First-principles data

HfGe7Si16S48 [C2] | r2SCANh | net magnetic moment μ 0.0 μB per atom
Na₂ZnO₂(102̄) surface [P2₁/c, monoclinic] | r²SCAN | surface formation energy 0.7 J m⁻²
Ti₂GaSb₃(001) surface [P4̄m2, tetragonal] | r²SCAN | surface formation energy 0.8 J m⁻²
Er₃Pd₂CuIn₃ [P6̄2m, hexagonal] | r²SCAN | density 9.98 g/cc | energy relative to the most stable decomposition products -22 meV/atom | DOS at the Fermi level 0.57 per eV per atom
SrCu₂S₂ [I4₁/amd, tetragonal] | r²SCAN | modulus of elasticity in shear 17 GPa | Young's modulus (Y) 46 GPa
CaIn2 [P63/mmc] | r²SCAN | net magnetic moment μ 0.0 μB per atom
La₂₃TaAl₇₂ [P6̄m2, hexagonal], without spin polarization | r²SCAN | enthalpy of formation -0.4 eV atom⁻¹
Zn4Se3S [R3m], interstitial C | the study of a defect (r2SCAN, against HSE06's band edges) | formation energy of the defect with the Fermi level at mid-gap, under growth conditions that favour it 4.78 eV | ΔE_f of the interstitial (E_F at mid-gap, μ of the pure element) 4.78 eV
Zr₃GaO [Cmcm, orthorhombic] | r2SCAN+rVV10 | enthalpy of formation -1.5 eV atom⁻¹
ZrTi₅C₃ [C2/m, monoclinic] | r²SCAN | net magnetic moment μ 0.0 μB per atom
C54 TiGe₂(131) surface [Fddd, orthorhombic] | r2SCAN+rVV10 | work function Φ 4.4 eV
Sb(N3)3 [R-3] | r2SCAN+rVV10 | bulk modulus B_0 19 GPa
BaSrZnWO₆ [F4̄3m, cubic] | HSE06 | theoretical minimum direct energy gap 4.59 eV [experiment: BaSrZnWO6 (Fm-3m): band gap = 3.5 eV (powder, 295 K, diffuse reflectance)]
Ru₃Rh [P6₃/mmc, hexagonal] | r²SCAN | modulus of elasticity in shear 177 GPa | Young's modulus (Y) 450 GPa
Sr2MgCu2 [Immm] | r2SCAN+rVV10 (remark: the magnetic order is undecided) | net magnetic moment μ 0.1 μB per atom
Sc₂Hf₂N₃ [C2/m, monoclinic] | r²SCAN | net magnetic moment μ 0.0 μB per atom
AgAl₂ [Fm3̄m, cubic] | r²SCAN | net magnetic moment μ 0.0 μB per atom
Nb₃Co₃C [Fd3̄m, cubic] | r²SCAN | elongation ratio of the Wulff shape 1 | ECS flatness 1 | area-averaged γ of the equilibrium crystal shape (ECS) 2.57 J m⁻² | formation energy ΔE_f for a 5 nm crystallite 0.008 eV atom⁻¹ | Wulff crystal sphericity 0.97
Sr2CoWO6 [C2/m] | r2SCAN+U | max. atomic moment 2.62 μB | μ_0M_s 0.00 T | energy gain of the FM state over the most stable alternative spin configuration -9 meV per magnetic atom [experiment: Sr2CoWO6 (P21/c): ordered moment = 2.35 μB (powder, for Co, 4 K, neutron diffraction)]
AgAsO₂(001) surface [C2, monoclinic] | r²SCAN | valence band maximum below the vacuum level 5.2 eV
Nd₃B₂N₄(101) surface [Immm, orthorhombic] | PBEsol | work function Φ 2.5 eV
half-Heusler MgPdSb | RPBE (remark: +4.05 eV on another face) | RPBE adsorption energy of C relative to that of O 3.31 eV
chalcopyrite LiGaTe₂, face: (2 1 1) | r²SCAN | A({211})/A_total from the Wulff construction 0.0 %
NbS(213̄1) surface [P6̄m2, hexagonal] | r²SCAN | surface formation energy 1.1 J m⁻²
Cs₂Zn₃SnP₄ [Ibam, orthorhombic] | HSE06 | theoretical band gap 0.9 eV
Co₂Ga₂Ge [P3̄m1, trigonal] | r2SCAN, with faces that a learned potential relaxed and DFT didn't | energy of formation of a 5 nm nanocrystal based on surface slabs optimised with an ML potential instead of DFT 0.030 eV atom⁻¹
CdGaON [Pca2₁, orthorhombic], pH: 7 | a Pourbaix diagram (r2SCAN, with tabulated energies of ions and oxides) | ΔG_pbx (pH 7, 1.23 V) 1.34 eV atom⁻¹ | proportion of atoms other than O and H forming aqueous or gaseous species at 1.23 V and pH 7 67 % | PBR based on oxygen-containing solid products (pH 7, 1.23 V) 0.5
Gd2MgO4 [Pnma] | r2SCAN (on a learned potential's structures, which DFT didn't relax again where its forces were small, with any size correction from that potential's own relaxations) (remark: here with no correction for the supercell's size) | 3D migration barrier of interstitial H 1.046 eV
Zr₆ZnIn₅ [Cmmm, orthorhombic] | r²SCAN | cell volume per atom 21 A^3/atom
Ta₂NbC₃ [Immm, orthorhombic], neutral vacant C site (VC) | r2SCAN with the RPA's correction | RPA-corrected carbon vacancy formation energy 0.71 eV
YbMo6S8 [R-3], (10-10) surface | r²SCAN | surface formation energy 0.7 J m⁻²
BaYCuSe₃(130) surface [Cmcm, orthorhombic] | r²SCAN | valence band maximum below the vacuum level 4.1 eV